Computed values

| compound | space group | system | functional | V/N [A^3/atom] | measured |
|---|---|---|---|---|---|
| CuBi2CrO6 | C2/m | - | r2SCAN meta-GGA | 12.2 | - |
| SrLu₂S₂H₄ | I4/mmm | - | DFT-LDA | 13.7 | - |
| ordered GaP₀.₂Sb₀.₈ | Imm2 | - | r2SCAN meta-GGA | 26.9 | - |
| ordered Cs₀.₅Rb₀.₅CaAs | P4mm | - | PBE0 | 36.3 | - |
| HfZrMo2 | Fm-3m | - | SCAN | 18.1 | - |
| KSbSe₂ | C2/c | - | GGA-PBEsol | 32.0 | KSbSe2 (P-1): volume 30.48 Å³/atom (diffraction) |
| MgCd₂S₃ | I4̄m2 | +1% uniaxial strain along [001] | GGA-PBEsol | 24.0 | - |
| ordered Cs₀.₇₅Rb₀.₂₅Cl | Cmmm | - | r2SCAN meta-GGA | 41.3 | - |
| K2CdBr2Cl2 | C2/m | -2.25% biaxial strain in the (001) plane | HSE06 hybrid DFT | 30.6 | - |
| MoAlSb | I4mm | - | r²SCAN+D3(BJ)+SOC | 16.8 | - |
| AlB2-type titanium diboride | P6/mmm | +2.4% biaxial strain in the (10-10) plane | HSE06 hybrid DFT | 8.7 | unstrained TiB2 (P6/mmm): volume 8.55 Å³/atom (diffraction) |
| RuRhPtAl₃ | Amm2 | -1.5% biaxial strain in the (001) plane | PET-OMAD-S (machine-learned potential) | 13.1 | - |
| LaPdAuAg | R3m | - | r²SCAN+SOC | 22.3 | - |
| Pb4SeS2Te | C2/m | - | PET-MAD-S 1.6 (machine-learned potential) | 29.4 | - |
| ordered In₀.₅Al₀.₅Sb | P4̄m2 | +2% biaxial strain in the (001) plane | mBEEF | 32.7 | - |
| ScAuZnAl | F4̄3m | - | GGA-PBEsol | 16.6 | - |
| Cu₃Zn | I4/mmm | - | vdW-DF3-opt2 | 11.9 | - |
| Y₂Rh₃Ge | R3̄m | - | HSE12 | 17.5 | - |
| ZrAuGa | C2/m | - | r2SCAN meta-GGA | 18.3 | - |
| VNi2Al3 | P4/mmm | - | optB88-vdW | 12.8 | - |
| Mg₃ScS₄ | Cmmm | - | PET-OMat-S (machine-learned potential) | 17.9 | - |
| Ge₉C | R3m | - | r²SCAN+rVV10+SOC | 20.5 | - |
| MgVGe | P4/nmm | - | r²SCAN+SOC | 16.6 | - |
| Hf₂MnAu | P4/mmm | - | GGA-PBEsol | 17.1 | - |
| SnZnSe2 | P63mc | - | DFT-LDA | 24.8 | - |
| Nb2MoO8 | P1 | +0.8% biaxial strain in the (001) plane | r2SCAN meta-GGA | 14.2 | - |
| BaPtSi₃ | I4mm | - | r2SCAN meta-GGA | 19.7 | - |
| ZnScIrPt | F-43m | - | GGA-PBEsol | 15.0 | - |
| ordered Cd₀.₂₅Mg₀.₇₅S | Pmm2 | - | revTPSS | 23.6 | - |
| Pb2Sn2S3Se | R3m | - | r2SCAN meta-GGA | 26.5 | - |
| Cu2HgSiSTeSe2 | Cm | - | HSE03 | 23.2 | - |
| YAg₃Ge | P4mm | - | r2SCAN meta-GGA | 20.5 | - |